Simulation summary

Task: estimate the PBEsol result for TaIr [Cmcm, orthorhombic].
Answer: wavenumber of the lowest-lying optical phonon at the Brillouin zone centre (negative if imaginary) 101.0 1/cm, λ 0.504 and electron mean free path at room temperature 5.919 nm

Q: What does r²SCAN give for Cu5Sn [R32, rhombohedral]?
A: The wavenumber of the lowest-lying optical phonon at the Brillouin zone centre (negative if imaginary) is 78.96 1/cm.

Task: estimate the PBEsol result for Ag2CdSnTe4 [I-42m, tetragonal].
Answer: wavenumber of the lowest-lying optical phonon at the Brillouin zone centre (negative if imaginary) 28.20 1/cm

Task: estimate the LDA result for wolframite-type gallium orthotantalate (remark: doubtful: it includes the strain energy of another functional's geometry).
Answer: formation enthalpy -2.83 eV per atom

Q: What does PBEsol give for AuSi [Immm, orthorhombic] (remark: without LO-TO splitting)?
A: The ω_max(Γ) is 406 1/cm.

Q: What does HSE06 give for PdNiIn2 [Fm-3m, cubic] (remark: doubtful: it includes the strain energy of another functional's geometry)?
A: The formation enthalpy is -0.44 eV per atom.

Q: What does HSE06+D3 give for orthorhombic mercury monoxide ((001)-plane biaxial strain: +1%)?
A: The volume is 17.4 Å3/atom.
Measurements on unstrained HgO (Pnma) find a volume of 16.07 Å³/atom (diffraction).

Task: estimate the AM05 result for YCu2Al3 [P6/mmm].
Answer: volume 16.1 Å3/atom